Simulation summary

Within GGA-PBEsol, rock salt BaTe [No. 225] is found to have a computed lowest direct bandgap of 1.778 eV.

Within DFT-LDA, monoclinic MgSnGe2N4 [No. 8] (at 10 GPa) is found to have a computed lowest direct bandgap of 1.446 eV.

Within GGA-PBE, tetragonal WMoO6 [No. 103] is found to have a computed lowest direct bandgap of 0.805 eV.

Within HSE06@PBE, hexagonal MoSeTe [No. 186] is found to have a computed lowest direct bandgap of 1.776 eV.

tetragonal CaSe2 [No. 139] was studied in r2SCAN0+D4, where its computed lowest direct bandgap equals 2.087 eV.

trigonal W2Se3Te [No. 164] (+3.6% shear strain between [1-100] and [11-20]) was studied in GGA-PBE, where its computed lowest direct bandgap equals 1.261 eV.

Within HSE06 hybrid DFT, trigonal MgZn7S6Se2 [No. 156] (-3% biaxial strain in the (0001) plane) is found to have a computed lowest direct bandgap of 2.670 eV.

trigonal InGa3SeS3 [No. 156] (-3% uniaxial strain along [0001]) was studied in r2SCAN0, where its computed lowest direct bandgap equals 2.765 eV.

As measured, MgZnO2 (alloy, P63mc) has a band gap of 4.5 eV (film). Within r2SCAN meta-GGA, tetragonal MgZnO2 [No. 115] (+1.5% shear strain between [100] and [001]) is found to have a computed lowest direct bandgap of 2.396 eV.

Within GW (G0W0 from PBEsol), rhombohedral CsBrF6 [No. 148] (-2.25% uniaxial strain along [0001], other dimensions held) is found to have a computed lowest direct bandgap of 7.054 eV.

Within GGA-PBEsol, Sr2BN2Br [R-3m] is found to have a computed lowest direct bandgap of 2.902 eV.

orthorhombic CsAsCl4 [No. 65] was studied in HSE06@PBE, where its computed lowest direct bandgap equals 3.137 eV.

Within HSE06 hybrid DFT, rhombohedral Ga4AlP5 [No. 160] is found to have a computed lowest direct bandgap of 2.701 eV.

trigonal Mo2SeTe3 [No. 156] was studied in PBE0, where its computed lowest direct bandgap equals 1.753 eV.

orthorhombic MgSnSiO5 [No. 38] (+2.4% uniaxial strain along [001], other dimensions held) was studied in HSE06 hybrid DFT, where its computed lowest direct bandgap equals 4.121 eV.

YInGa2O6 [P-3m1] (+3% biaxial strain in the (0001) plane) was studied in HSE06@PBE, where its computed lowest direct bandgap equals 3.609 eV.

Within r2SCAN+rVV10, rhombohedral BiSbSTe2 [No. 160] is found to have a computed lowest direct bandgap of 0.733 eV.

Within HSE06@PBE, hexagonal Ge3Sn3N8 [No. 174] (-2.4% biaxial strain in the (0001) plane) is found to have a computed lowest direct bandgap of 1.960 eV.

orthorhombic W2MoO9 [No. 65] (-2% uniaxial strain along [100]) was studied in GGA-PBE, where its computed lowest direct bandgap equals 1.060 eV.

Within GGA-PBEsol, monoclinic BaCdN2C2S2Cl2 [No. 6] (on the lattice of BaPbN2C2S2Cl2) is found to have a computed lowest direct bandgap of 1.872 eV.

Within B3LYP, monoclinic SiGe [No. 11] (-1.2% biaxial strain in the (001) plane) is found to have a computed lowest direct bandgap of 1.691 eV.

Experimentally, unstrained Ta2O5 (Amm2) has a band gap of 4.0 eV (powder, diffuse reflectance). Within GGA-PBEsol, orthorhombic Ta2O5 [No. 65] (+1.5% uniaxial strain along [010]) is found to have a computed lowest direct bandgap of 2.792 eV.

In the lab, GaSe (P63/mmc) shows a smallest direct gap of 1.97 eV (powder, diffuse reflectance). Within BLYP+D3, β-GaSe [P63/mmc] is found to have a computed lowest direct bandgap of 0.167 eV.

Within mBJ, orthorhombic Sc2PbS4 [No. 62] is found to have a computed lowest direct bandgap of 2.320 eV.

In the lab, InSe (hexagonal layered) shows a smallest direct gap of 1.4 eV. monoclinic InSe [No. 12] was studied in r2SCAN+D3(BJ), where its computed lowest direct bandgap equals 1.621 eV.

trigonal TiSn3S4Se4 [No. 156] was studied in GGA-PBE, where its computed lowest direct bandgap equals 0.321 eV.

GaAl2BN4 [Pm] was studied in HSE03, where its computed lowest direct bandgap equals 4.623 eV.

Within GW (G0W0 from PBE), Ga4SeS3 [P3m1] is found to have a computed lowest direct bandgap of 2.443 eV.

tetragonal PbTiO2Se [No. 99] was studied in HSE06 hybrid DFT, where its computed lowest direct bandgap equals 1.788 eV.

Within HSE06@PBE, HfPtS4 [P2/m] (+3% uniaxial strain along [100], other dimensions held) is found to have a computed lowest direct bandgap of 1.814 eV.

hexagonal GeSiC2 [No. 187] (+1.5% biaxial strain in the (0001) plane) was studied in PBEsol+D3(BJ), where its computed lowest direct bandgap equals 1.304 eV.

Within GGA-PBE, Ga5AlP6 [Cm] (-1% uniaxial strain along [010]) is found to have a computed lowest direct bandgap of 1.636 eV.